Simulation summary

KNaSbH (P3m1); r²SCAN (remark: without LO-TO splitting); highest-frequency Γ mode without LO–TO splitting 1707 cm⁻¹
orthorhombic PbSi$_4$C (Imm2); PET-OMat-S (machine-learned potential) (remark: without LO-TO splitting); highest-frequency Γ mode without LO–TO splitting 580 cm⁻¹
monoclinic SiC (C2/m); LDA (remark: without LO-TO splitting); highest-frequency Γ mode without LO–TO splitting 984 cm⁻¹; vs measured: SiC (3-layer polytype, F-43m): highest zone-centre phonon = 795 cm⁻¹ (Raman)
La2Ir (P-3m1); r²SCAN (remark: without LO-TO splitting); highest-frequency Γ mode without LO–TO splitting 138 cm⁻¹
titanite-type CaGe$_2$O$_5$ (C2/c), uniaxial strain ∥ [010]: -1%; GGA-PBEsol (remark: without LO-TO splitting); highest-frequency Γ mode without LO–TO splitting 846 cm⁻¹
trigonal ordered HgS$_{0.125}$Se$_{0.875}$ (P3m1); PET-OMAD-S (machine-learned potential) (remark: without LO-TO splitting); highest-frequency Γ mode without LO–TO splitting 245 cm⁻¹
M'-GdTaO$_4$, under biaxial strain of +1% in the (001) plane; HSE (remark: without LO-TO splitting); highest-frequency Γ mode without LO–TO splitting 811 cm⁻¹
cubic Ca$_6$InGaO$_2$ (calcium indium gallium oxide) (Fm$\bar{3}$m); vdW-DF-C09 (remark: without LO-TO splitting); highest-frequency Γ mode without LO–TO splitting 341 cm⁻¹
Pt6AuAs (Fm-3m), on the lattice of Pt6AuSb; HISS (remark: without LO-TO splitting); highest-frequency Γ mode without LO–TO splitting 184 cm⁻¹
tetragonal PtAg$_8$ intermetallic (I4/mmm); MACE-MPA-0 (machine-learned potential) (remark: without LO-TO splitting); highest-frequency Γ mode without LO–TO splitting 141 cm⁻¹
rhombohedral Pd$_2$CuSn$_4$ intermetallic (R$\bar{3}$m); HSE (remark: without LO-TO splitting); highest-frequency Γ mode without LO–TO splitting 210 cm⁻¹
MnRh2Ga (Fm-3m), -1.5% uniaxial strain along [001]; GGA-PBEsol (remark: without LO-TO splitting); highest-frequency Γ mode without LO–TO splitting 244 cm⁻¹